Simulation summary

[r2SCAN meta-GGA] LaY5Ta2O14 (space group No. 12): hole conductivity effective mass (directional harmonic mean) = 1.977 m_e
[DFT (PBEsol)] L10 PtNi (space group P4/mmm): enthalpy of formation = -0.08 eV/atom; vs experimental value: Pt0.5Ni0.5 (alloy, Fm-3m): formation enthalpy = -9.264 kJ/mol (298 K, solid solution, from solid Pt and Ni)
[PBE+D3] InAl2N3 (space group P3m1), (11-20) surface, 4.9 Å film (remark: doubtful: it includes the strain energy of another functional's geometry): γ_surf = 2.04 J/m^2
[DFT (PBE)] ZrOS (space group P213): lattice constant a = 5.744 Å, ρ = 4.882 g/cm3, mean nearest-neighbor separation = 2.260 Å, mean interatomic distance between sulfur and its 11 nearest neighbouring atoms = 2.940 Å; vs experimental value: a = 5.696 Å (diffraction), density = 4.87 g/cm³ (cubic)